Calculated properties

| Formula | Space group | Functional | Result | observed |
|---|---|---|---|---|
| hexagonal AlGeY | P6₃/mmc | DFT-r2SCAN | volume per atom 20.8 Å³/atom | AlGeY (Cmcm): volume 20.31 Å³/atom (diffraction) |
| tetragonal Mg₄Sn₄Sr | P4/mmm | DFT-r2SCAN | magnetic moment per atom 0.00 Bohr magnetons per atom | - |
| In2S3 | Pbcn | r2SCAN+rVV10 | density ρ 5.06 g/cc; decomposition energy ΔE_d (compound minus competing phases) 30 meV atom⁻¹; E_coh per atom 3.65 eV/atom | In2S3 (I41/amd): cohesive energy 3.45 eV per atom (heats of formation); In2S3 (β, I41/amd): density 4.613 g/cm³ (single crystal) |
| Ga4P3SCl | Pmn21 | r2SCAN+D4 | effective mass of electrons 0.75 mₑ | - |